compound & space group & case & lab value & theory & theoretical E_gap [eV] \\
\hline
RaP₂O₆ & No. 162 & - & - & DFT-HSE06 & 5.9 \\
TiPtAg & No. 107 & on the lattice of TiNiAg & - & SCAN+rVV10 & 0.0 \\
PbHg₅S₂Te₄ & No. 156 & - & - & DFT-HSE06 & 0.0 \\
Rb₄IrO₄ & No. 12 & - & - & r²SCANh & 2.0 \\
ZrNbSn & No. 139 & - & - & DFT (LDA) & 0.0 \\
InLaPt₄ & No. 216 & - & - & DFT-HSE06 & 0.0 \\
GaAlBSbP₂ & No. 5 & - & - & DFT-r2SCAN & 0.4 \\
TiGe & No. 194 & - & - & HISS & 0.0 \\
LaCoPoO₆ & No. 149 & +4.5% biaxial strain in the (0001) plane & - & DFT-r2SCAN & 0.9 \\
Ba₂IrO₄ & No. 139 & +1% biaxial strain in the (110) plane & Ba2IrO4 (I4/mmm): band gap = 0.11 eV (film, 295 K, optical absorption edge) & DFT-HSE06 & 0.0 \\
RbTlPdF3Br & Pm & -1% biaxial strain in the (001) plane & - & DFT-r2SCAN & 1.6 \\
Ga₂AlPSb₂ & No. 44 & - & - & evGW@r²SCAN & 1.2 \\
Ta₂SiB & No. 194 & - & - & DFT-HSE06 & 0.0 \\
wurtzite CdS & P63mc & -1.5% uniaxial strain along [1-100] & unstrained CdS (P63mc): band gap = 2.42 eV (bulk) & DFT-PBEsol & 1.0 \\
Li₂RhGa & No. 216 & - & - & DFT-HSE06 & 0.0 \\
TlAsF6 & R-3 & - & - & r²SCANh & 6.2 \\